First-principles data

r2SCAN+D4 predicts that Pt₂Te₃ (space group R3̄m) has a mean atomic volume of 24.1 Å3/atom. In the lab, it shows a volume of 23.54 Å³/atom (diffraction).
r2SCAN meta-GGA predicts that Sr2MgMn2As2O2 (space group I4/mmm) has a mean atomic volume of 17.7 Å3/atom.
r2SCAN+rVV10 gives NaBiO2 (space group Cc) a mean atomic volume of 15.2 Å3/atom. Experiment gives NaBiO2 (C2/c) a volume of 15.60 Å³/atom (diffraction).
r2SCAN meta-GGA predicts that Ba₂TiO₄ (space group I4/mmm) has a mean atomic volume of 15.3 Å3/atom. As measured, Ba2TiO4 (P21/c) has a volume of 17.65 Å³/atom (diffraction).
vdW-DF3-opt2 gives AgIrO2 (space group R-3m) a mean atomic volume of 13.4 Å3/atom.
r2SCAN meta-GGA predicts that SrZnAsF (space group P4/nmm) has a mean atomic volume of 19.1 Å3/atom.
r2SCAN+rVV10 gives TlBSe₃ (space group Cc) a mean atomic volume of 24.0 Å3/atom. Experiment gives TlBSe3 (Cc) a volume of 24.00 Å³/atom (diffraction).
r2SCAN+U gives Fr4MnO4F (space group P21/m) a mean atomic volume of 29.1 Å3/atom.
r2SCAN meta-GGA gives LuPt2O4 (space group I41/a) a mean atomic volume of 11.7 Å3/atom.
HSE06 hybrid DFT predicts that BaAg₂O₂ (space group I4₁/amd) has a mean atomic volume of 18.8 Å3/atom.
r2SCAN+rVV10 predicts that PdPt₂Cl₆ (space group C2/m) has a mean atomic volume of 22.3 Å3/atom.
r2SCAN meta-GGA predicts that LuAu₃Cl₆ (space group R3̄) has a mean atomic volume of 26.3 Å3/atom.
GGA-PBE predicts that Cs₂PbI₂Cl₂ (space group I4/mmm) has a mean atomic volume of 46.2 Å3/atom.
r2SCAN meta-GGA predicts that RuSi₄P₄ (space group Cc) has a mean atomic volume of 17.0 Å3/atom.
r2SCAN meta-GGA predicts that LiSiBO4 (space group I-4) has a mean atomic volume of 9.4 Å3/atom. Experiment gives it a volume of 9.29 Å³/atom (diffraction).
r2SCAN meta-GGA predicts that KCN (space group Imm2) has a mean atomic volume of 22.6 Å3/atom.